DFT results

LDA run on tungsten molybdenum silicide (WMoSi4) [#12], (100) surface, 7.8 Å thick finished: work function = 4.60 eV
r²SCAN run on hcp ruthenium, neutral vacancy (V_Ru), 36-atom supercell finished: mean outward shift of the defect site's first shell of neighbours = -0.002 Å, largest shift of a host atom = 0.026 Å
PBEsol run on chalcopyrite copper indium diselenide(110) surface, 8.2 Å thick finished: electron affinity = 4.39 eV; vs experimental value: CuInSe2 (I-42d): electron affinity = 4.58 eV
PBE run on Ca-In compound CaIn [#139] finished: density of states within about 0.4 eV of the Fermi level = 0.447 states/eV per atom
LDA run on Cs4BaNa7 [P-3m1] finished: volume = 50.8 Å³ per atom
PBEsol run on scandium cobalt silicide (ScCo2Si2) [#139], (100) surface, 5.6 Å thick finished: surface energy = 2.56 J/m²
RPBE run on hafnium tantalum tungsten carbide (Hf2TaWC3) [#160] finished: density of states within about 0.4 eV of the Fermi level = 0.458 states/eV per atom
PBEsol run on GaBAsSb [R3m], neutral Sb vacancy, 28-atom cell (remark: doubtful) finished: net spin moment of the cell = 0.999 μB
PBE run on BaSiN2(001) surface [#64], 11.3 Å thick finished: electron affinity = 1.08 eV
r²SCAN run on demicheleite-(I) (BiSI) [Pnma], (010) surface, 6.2 Å film finished: electron affinity = 4.03 eV; vs experimental value: BiSI (Pnma): electron affinity = 4.3 eV (film, nanostructure, UPS ionisation energy minus optical gap)
MACE-MPA-0 (machine-learned potential) run on TiHfCN [#166] finished: formation energy = -1.37 eV per atom
HSE06 run on YCd4SbS4 [#123] finished: calculated band gap = 0.00 eV
PBE run on barium rhenium oxide (BaReO3) [#221] finished: density of states within about 0.4 eV of the Fermi level = 0.577 states/eV per atom
PET-MAD-S 1.6 (machine-learned potential) run on silver gold yttrium oxide (AgAuY2O4) [#187], tin substituting for yttrium (Sn_Y), 1 out of 8 finished: substitution energy = 6.15 eV
r²SCAN run on magnesium cadmium fluoride (Mg3CdF8) [#10], neutral magnesium vacancy (V_Mg) (site 2 of 2), 24-atom supercell finished: calculated widest gap near the Fermi level = 5.196 eV, calculated gap between filled and empty levels = 0.000 eV
PBEsol run on Sr2HfTiO6 [P4/mmm] finished: formation energy = -3.36 eV per atom
PBEsol run on M-YTaO4 [C2/c] finished: hole mass (harmonic mean over directions) = 1.875 m_e
PBEsol run on palladium nickel germanide (PdNiGe2) [#31], (100) surface, 5.3 Å thick finished: work function = 4.44 eV
PBE run on Sc2O3 [R-3c] finished: lattice constant a = 5.356 Å, lattice constant c = 14.31 Å, density = 3.865 g/cm³, mean distance to the nearest neighbour = 2.072 Å, shortest distance between two atoms = 2.072 Å; vs experimental value: Sc2O3 (Ia-3): density = 3.88 g/cm³
LAK run on Ta-Ag-Cu compound Ta2AgCu3 [#156], tungsten substituting for tantalum (W_Ta) (next to 3 Ag, 3 Cu and 6 Ta), doped with 12.5% tungsten finished: density of states within about 0.4 eV of the Fermi level = 0.521 states/eV per atom
PBEsol run on molybdenum zirconium titanium oxide (Mo2ZrTiO8) [#21] finished: density = 4.994 g/cm³, mean distance to the nearest neighbour = 1.969 Å, lattice constant a = 5.474 Å, lattice constant b = 10.19 Å, lattice constant c = 5.474 Å, mean distance from Mo to its 6 nearest neighbours = 2.010 Å
r²SCAN run on cadmium antimonide(001) surface [#61], 17.1 Å thick finished: electron affinity = 3.90 eV
PBE run on RuNiSi4 [C2/m], (100) surface, 18.8 Å film finished: mean distance to the nearest neighbour = 2.341 Å, distance between the film's outermost nuclei = 17.07 Å, shortest distance between two atoms = 2.293 Å
PBEsol run on beta-cobalt(110) surface, 8.6 Å thick finished: density of states within about 0.2 eV of the Fermi level = 1.101 states/eV per atom, spin polarisation near the Fermi level = -72.21 %, largest spin moment on one atom = 1.894 μB
PBEsol run on Ti2V2Si3Ge [#42] finished: formation energy = -0.46 eV per atom
PBE+D3(BJ) run on Al5PAs4(11-20) surface [#160], 8.0 Å thick finished: electron affinity = 4.29 eV
PBE+D3(BJ) run on Sn2S3Te [#156], neutral tin vacancy (V_Sn) (next to 3 S and 3 Te), 24-atom simulation cell, with respect to the elemental phases finished: formation energy = 1.35 eV
r2SCAN+rVV10 run on tantalum tungsten sulfide (TaWS4) [#8], 2D sheet, 2-layer stack finished: cleavage energy = 0.40 J/m²
PBE+D3(BJ) run on titanium tin sulfide (TiSnS4) [#164] finished: lattice constant a = 3.530 Å, lattice constant c = 11.35 Å
PBE+D3(BJ) run on 2H-tin disulfide finished: lattice constant a = 3.671 Å, lattice constant c = 5.796 Å, density = 4.488 g/cm³, mean distance to the nearest neighbour = 2.584 Å, mean spacing of the layers = 5.795 Å; vs experimental value: a = 3.647, c = 5.899 Å (2H), density = 4.5 g/cm³ (288 to 298 K)
LDA run on strontium calcium titanium oxide (SrCaTi2O6) [#225] finished: calculated band gap = 1.82 eV
HSE06@PBE run on TlSe-type thallium indium diselenide(101) surface, 5.2 Å thick finished: calculated band gap = 2.11 eV; vs experimental value: bulk TlInSe2 (I4/mcm): band gap = 1.2 eV (indirect)